DFT results

| formula | symmetry | system | experimental value | functional | remark | theoretical direct band gap [eV] |
|---|---|---|---|---|---|---|
| AuBiCl4 | C2/m, no. 12 | - | - | r2SCAN+D3(BJ) | - | 1.378 |
| BGaIn2P4 | Cm, no. 8 | 4 GPa | - | DFT (PBE) | doubtful: the gap is so narrow that the bands may be crossed or inverted | 0.152 |
| ordered Rb0.5K0.5H2N | Pm, no. 6 | +0.75% uniaxial deformation along [100] | - | PBE+D3(BJ) | - | 2.398 |
| ordered CuIn0.5Ga0.5O2 | P2/m, no. 10 | with the lattice vectors of Cu2InAlO4 | - | DFT (PBEsol) | - | 0.815 |
| WMoSe4 | - | sheet | - | HSE06@PBE | - | 2.002 |
| Mg2ZnO3 | I4/mmm | - | - | WC | - | 3.339 |
| Hf2K2O5 | Pnna, no. 52 | -0.75% biaxial strain parallel to (001) | - | WC | - | 4.425 |
| AlHO2 | - | atomically thin sheet, uniaxial strain of +1.2% in the sheet plane, transverse to the shortest primitive vector | - | DFT (PBEsol) | - | 4.367 |
| Sc2GeSiO7 | Cm | - | - | HSE06 hybrid DFT | - | 6.549 |
| wurtzite GaN | P63mc | +0.8% biaxial strain in the (11-20) plane | unstrained GaN (wurtzite, P63mc): band gap 3.51 eV (2 K) | PBE0@PBE | - | 3.699 |
| ordered ZrGe0.5Si0.5O4 | I-4, no. 82 | -2.4% uniaxial deformation along [001] | - | DFT (PBE) | - | 4.176 |
| Ba2STe | R-3m | -1.5% biaxial strain in the (0001) plane | - | revTPSS | - | 1.893 |
| ordered In0.25Ga0.25Al0.5P | R3m, no. 160 | -2% biaxial strain parallel to (0001) | - | HSE06 hybrid DFT | - | 2.365 |
| CdMg2O6Zn3 | R3, no. 146 | - | - | DFT (PBE) | - | 1.299 |
| niobium pentoxide (Nb2O5) | Pbam, no. 55 | - | Nb2O5 (orthorhombic, Pbam): band gap 3.5 eV | PBEsol+U | - | 2.409 |
| ordered Cd2PbSe0.5S2.5 | P3m1, no. 156 | - | - | GLLB-SC | - | 2.274 |